Computed values

Q: What does vdW-DF3-opt2 give for CdHg2Zn2Te5 (C2) (remark: doubtful: the gap is so narrow that the bands may be crossed or inverted)?
A: The calculated smallest direct gap is 0.085 eV.

Task: estimate the HISS result for the (110) surface of KTaO3 (C2/c) (7.8 Å film).
Answer: calculated smallest direct gap 5.719 eV
In the lab, bulk KTaO3 (Pm-3m) shows a smallest direct gap of 4.15 eV (295 K, spectroscopic ellipsometry).

Task: estimate the DFT-r2SCAN result for the (110) surface of KTaN2 (I-42d) (4.1 Å film).
Answer: calculated smallest direct gap 1.340 eV
In experiments on bulk KTaN2 (Pbca), the band gap is 2.5 eV (powder, diffuse reflectance).

Q: What does HSE12 give for the (11-20) surface of FrLuS2 (P63/mmc) (9.9 Å film)?
A: The calculated smallest direct gap is 3.232 eV.

Task: estimate the optPBE-vdW result for the (010) surface of Ba2AlSiP (P21/m) (17.3 Å film).
Answer: calculated smallest direct gap 0.367 eV

Task: estimate the HISS result for a (11-20)-oriented slab of K2CuCoH6 (about 11 Å thick (on the ordered crystal's own axes), with Cl for the outermost H).
Answer: calculated smallest direct gap 2.250 eV

Task: estimate the HISS result for the (010) surface of SrLaAgSTe2 (Cmcm) (14.4 Å film).
Answer: calculated smallest direct gap 2.007 eV

Task: estimate the DFT-HSE06 result for the (010) surface of K2HSBr (P21/m) (9.6 Å film).
Answer: calculated smallest direct gap 4.090 eV

Q: What does DFT-r2SCAN give for the (100) surface of K5H3F2 (C2/m) (11.1 Å film)?
A: The calculated smallest direct gap is 2.679 eV.

Task: estimate the vdW-DF3-opt1 result for LiNbOsSn (F-43m).
Answer: calculated smallest direct gap 1.320 eV

Task: estimate the DFT-HSE06 result for Sn2Pt2SSe7 (Cm).
Answer: calculated smallest direct gap 1.169 eV and hole mass (harmonic mean over directions) 0.385 m_e

Q: What does HSE12s give for the (110) surface of InAl2As3 (Cmc21) (12.3 Å film)?
A: The calculated smallest direct gap is 2.265 eV.

Q: What does HSE06@PBE give for a nanosheet of ε-InSe (P-6m2) (3 layers)?
A: The calculated smallest direct gap is 1.472 eV.
Experimentally, InSe (P-6m2) has an optical gap of 2.84 eV (film, 1 layer, 300 K, photoluminescence).

Task: estimate the DFT-HSE06 result for the (100) surface of MgAg2TiSe4 (I-4) (8.9 Å film).
Answer: calculated smallest direct gap 2.026 eV

Task: estimate the HSE06+D3 result for a nanosheet of ZrSe2 (P-6m2) (2 layers).
Answer: calculated smallest direct gap 1.839 eV
Experimentally, bulk ZrSe2 (P-3m1) has a smallest direct gap of 1.61 eV.

Task: estimate the r2SCAN+SOC result for the (11-20) surface of Ca2BiSb (R3m) (4.9 Å film).
Answer: calculated smallest direct gap 0.454 eV

Task: estimate the HISS result for half-Heusler VRuSb.
Answer: calculated smallest direct gap 1.912 eV

Task: estimate the HISS result for the (010) surface of K2HgTe2 (C2/m) (14.1 Å film).
Answer: calculated smallest direct gap 2.770 eV

Task: estimate the DFT-HSE06 result for the (100) surface of AlB2P2As (C2) (15.4 Å film).
Answer: calculated smallest direct gap 1.134 eV

Q: What does DFT-HSE06 give for the (11-20) surface of SrHgO2 (R-3m) (11.5 Å film)?
A: The calculated smallest direct gap is 3.791 eV.

Q: What does DFT-PBEsol give for the (110) surface of ZnO (I4/m) (5.8 Å film)?
A: The calculated smallest direct gap is 1.672 eV.
In the lab, bulk ZnO (wurtzite, P63mc) shows a band gap of 3.37 eV.

Q: What does DFT (LDA) give for the (110) surface of ordered Rb0.2K0.8F (C2/m) (10.8 Å film)?
A: The calculated smallest direct gap is 4.236 eV.

Task: estimate the DFT-HSE06 result for BaMgBiH (P4/nmm).
Answer: calculated smallest direct gap 1.579 eV

Task: estimate the DFT-PBEsol result for a (010)-oriented slab of MgSiPAs (about 8 Å thick ({110} on the underlying tetragonal axes), with Bi for the outermost As).
Answer: calculated smallest direct gap 0.782 eV